Crystal  Symmetry  Case  Theory  Remark  Result  measured
Ag₅AuCu₂  I4/mmm  -  rMS-RPBEl  -  density of states within about 0.2 eV of the Fermi energy 0.278 states/eV per atom  -
wurtzite SiGe  P6₃mc  (0001) biaxial strain, ε = -1.2%  PBEsol  -  E_strained − E_unstrained 4.008 meV per atom; mean in-plane stress (negative in compression) -2.564 GPa  -
HfMo5Ga2  P-4m2  on the lattice of HfCr5Ga2  PBEsol  doubtful  density of states within about 0.2 eV of the Fermi energy 0.493 states/eV per atom  -
tetragonal PtS  -  -1.5% uniaxial deformation along [100], cell otherwise fixed  revTPSS  -  E_strained − E_unstrained 2.596 meV per atom; longitudinal stress in uniaxial tension (+) or compression (−) -2.984 GPa  -
InB₃Sb₄  Cm  -  r²SCAN  without LO-TO splitting  ω_max(Γ) 574 cm-1  -
Ba4Cd2Sb3P  Cm  -  PBEsol  -  formation energy from the elements -0.86 eV/atom  -
D03 Cu₃Al  -  uniaxial [111] strain of -1.5%  PET-OMat-S (machine-learned potential)  -  volume 12.3 Å3/atom  -
Zr2AgCu  P4/mmm  -  HSE06  -  formation energy from the elements 0.03 eV/atom  -
Cu4SiGeSe6  Cm  -  r²SCAN  -  volume 21.2 Å3/atom  -
Tl₂HSeBr  P2₁/m  (001) biaxial strain, ε = -1.2%  HSE06  -  calculated electronic band gap 2.19 eV  -
YScO2  R-3m  -  HISS  -  volume 16.6 Å3/atom  -
wurtzite BP  -  -  PET-OMAD-S (machine-learned potential)  -  formation energy from the elements -0.43 eV/atom  BP (cubic, F-43m): formation enthalpy -29 kcal/mol (295 K, from violet phosphorus)
LiSi  P3m1  -  LDA  doubtful: it includes the strain energy of another functional's geometry  formation energy from the elements -0.11 eV/atom  LiSi (I41/a): formation enthalpy -36.61 kJ/mol (powder, 298 K)
ScGaN₂  Cm  uniaxial [010] strain of +2%  PET-OMAD-S (machine-learned potential)  -  lowest q = 0 optical phonon frequency ν_opt (minus sign if imaginary) 134.8 cm-1  -
RbAgSe  P6₃/mmc  -  r²SCAN  -  calculated Eg^dir 0.544 eV  -
Nb₅Si  Cmmm  -  WC  -  density of states within about 0.4 eV of the Fermi energy 0.882 states/eV per atom  -